Compound & Space group & System & Theory & Remark & Result & lab value \\
\hline
NaCd$_{2}$InSe$_{4}$ & I$\bar{4}$2m & - & HSE06 & - & calculated min. direct gap 1.886 eV & - \\
Al$_{2}$S$_{3}$ (aluminum sulfide) & I4$_{1}$md & - & r²SCAN & - & m$_{e}$* 0.43 m₀ & - \\
FeCo3Ni & Pmm2 & - & MACE-MPA-0 (machine-learned potential) & not the ground state & formation energy per atom 0.02 eV per atom & - \\
K$_{3}$AlF$_{6}$ (potassium hexafluoroaluminate) & I4/m & on the lattice of Rb3AlF6 & rev-vdW-DF2 & - & m$_{e}$* 0.56 m₀ & - \\
Rh3PtCu4 & P2/m & at 12 GPa & r²SCAN & - & cell length a 5.259 Å; lattice constant b 2.644 Å; unit-cell edge length c 7.112 Å; mass per unit volume 12.73 g/cc; average nearest-neighbor distance 2.534 Å; shortest Cu–neighbor distance in the first coordination shell 2.498 Å & - \\
Sc$_{2}$Sn$_{2}$O$_{7}$ & Fd$\bar{3}$m & - & rigid-ion Morse (force field) & - & polycrystalline longitudinal sound velocity 7.234 km s⁻¹; polycrystalline transverse sound velocity 4.195 km s⁻¹; θ$_{D}$ from elastic constants 602.5 K & - \\
Pt$_{5}$NiGe$_{3}$ & Amm2 & - & r²SCAN & - & electronic DOS in a window of about ±0.2 eV centered on the Fermi energy 0.264 states/eV per atom & - \\
MgCdZn$_{2}$S$_{4}$ & I$\bar{4}$m2 & - & r²SCAN & - & atomic volume 17.7 Å³/atom & - \\
HfTiS$_{2}$Se$_{2}$ & P$\bar{3}$m1 & +1% biaxial strain in the (0001) plane, other dimensions held & r²SCAN+D3(BJ) & - & average nearest-neighbor distance 2.554 Å; shortest Hf–neighbor distance in the first coordination shell 2.637 Å; maximum first-shell bond length around hafnium 2.637 Å & - \\
BN (boron nitride) & Fmm2 & - & GFN1-xTB (tight binding) & doubtful & hole effective mass (harmonic mean over directions) 1.358 m₀ & - \\
B$_{6}$PBi$_{3}$Sb$_{2}$ & P3m1 & +2.4% uniaxial strain along [1-100] & r²SCAN & - & E$_{strain}$ 5.646 meV per atom; uniaxial normal stress (compression negative) 4.203 GPa & - \\
C$_{3}$H$_{3}$BrN$_{2}$O$_{3}$ & P2$_{1}$/m & +0.5% biaxial strain in the (100) plane & HSE06+D3 & - & calculated min. direct gap 4.318 eV; E$_{strain}$ 0.000 meV per atom; average in-plane normal stress (+ tensile, − compressive) 0.104 GPa & - \\
Sr2TiIrO6 & C2/m & - & HSE06 & - & atomic volume 11.9 Å³/atom & - \\
BaNbSbO$_{6}$ & P312 & - & r²SCAN & - & strong optical absorption onset E$_{onset}$ at 10 μm⁻¹ 4.179 eV; reflectance R at λ = 589 nm 11.78 %; index of refraction at 589 nm 2.045; absorption index k at 589 nm 0.000; index of refraction at 193 nm 1.937; absorption index k at 193 nm 0.499 & - \\
PbHg$_{2}$MgTe$_{4}$ & R3m & - & SOGGA & - & formation energy per atom -0.23 eV per atom & - \\
CoPd$_{7}$Pt & Imm2 & spins alternating (110) planes & MS-PBEl & - & magnetization M 0.00 μB/atom & - \\
BaCrO$_{4}$ (barium chromate) & I4$_{1}$/a & at 2.5 GPa & mTASK & - & m$_{e}$* 3.65 m₀ & - \\
V$_{4}$ZnAlC$_{2}$ & P$\bar{6}$m2 & +3% uniaxial strain along [1-100], other dimensions held & HSE06 & - & calculated energy gap 0.00 eV & - \\
Y2Al3InN6 & P1 & - & PBEsol & - & strong optical absorption onset E$_{onset}$ at 10 μm⁻¹ 3.247 eV; reflectance R at λ = 589 nm 21.95 %; index of refraction at 589 nm 2.763; absorption index k at 589 nm 0.000; index of refraction at 193 nm 1.956; absorption index k at 193 nm 1.760 & - \\
LiScPdNi & F$\bar{4}$3m & on the lattice of MgScPdNi & HSE06 & - & magnetization M 0.00 μB/atom & - \\
Ta$_{3}$Co$_{2}$ & I4/mmm & - & PBEsol & - & electronic DOS in a window of about ±0.2 eV centered on the Fermi energy 1.183 states/eV per atom; G$_{H}$ 66.12 GPa; polycrystalline Young's modulus (Hill) 180.5 GPa; elastic tensor component C$_{11}$ 291.8 GPa; elastic tensor component C$_{12}$ 210.3 GPa; elastic tensor component C$_{13}$ 183.8 GPa & - \\
Ta$_{2}$CoAl$_{4}$ & Cm & - & r²SCAN & doubtful: the result may have an error that comes from the set-up or the analysis & avg. 1NN shell distance (Ta site) 2.895 Å & - \\
La$_{5}$InSe$_{4}$ & I4/m & - & PBEsol & - & electronic DOS in a window of about ±0.2 eV centered on the Fermi energy 0.485 states/eV per atom & - \\
MoAu$_{7}$ & P$\bar{6}$m2 & - & HSE12s & - & electronic DOS in a window of about ±0.2 eV centered on the Fermi energy 0.452 states/eV per atom & - \\
In2Al5Sb6As & R3m & - & HSE06 & - & calculated energy gap 0.57 eV & - \\
C$_{16}$H$_{4}$Br$_{4}$N$_{4}$ & P$\bar{1}$ & +1.2% biaxial strain in the (100) plane & r²SCAN+D3(BJ) & doubtful & hole effective mass (harmonic mean over directions) 1.187 m₀ & - \\
C14H14N4O4 & P-1 & at 1 GPa & rVV10 & - & atomic volume 8.7 Å³/atom & C14H14N4O4 (P-1) at ambient pressure: volume 9.93 Å³/atom (298 K, diffraction) \\
BaTiSe$_{3}$ (barium titanium selenide) & I4/mcm & - & r²SCAN & - & calculated min. direct gap 0.184 eV & BaTiSe3 (P31c): band gap 0.2 eV (lowest absorption edge in polarised infrared transmission) \\
rock-salt zinc oxide & - & - & sX-LDA & - & calculated min. direct gap 3.801 eV & ZnO (P63mc): band gap 3.2 eV (bulk) \\
MnReB$_{8}$ & P2/m & on the lattice of MnFeB8 & SCAN+rVV10 & - & magnetization M 0.06 μB/atom & - \\
Ta$_{2}$V$_{2}$Si$_{4}$As$_{3}$P & I4mm & - & PET-OMat-S (machine-learned potential) & - & bulk elastic modulus 159 GPa & - \\
Ba2TiSnO6 & P4/mmm & +0.75% uniaxial strain along [001] & PET-OMat-S (machine-learned potential) & - & atomic volume 14.0 Å³/atom & - \\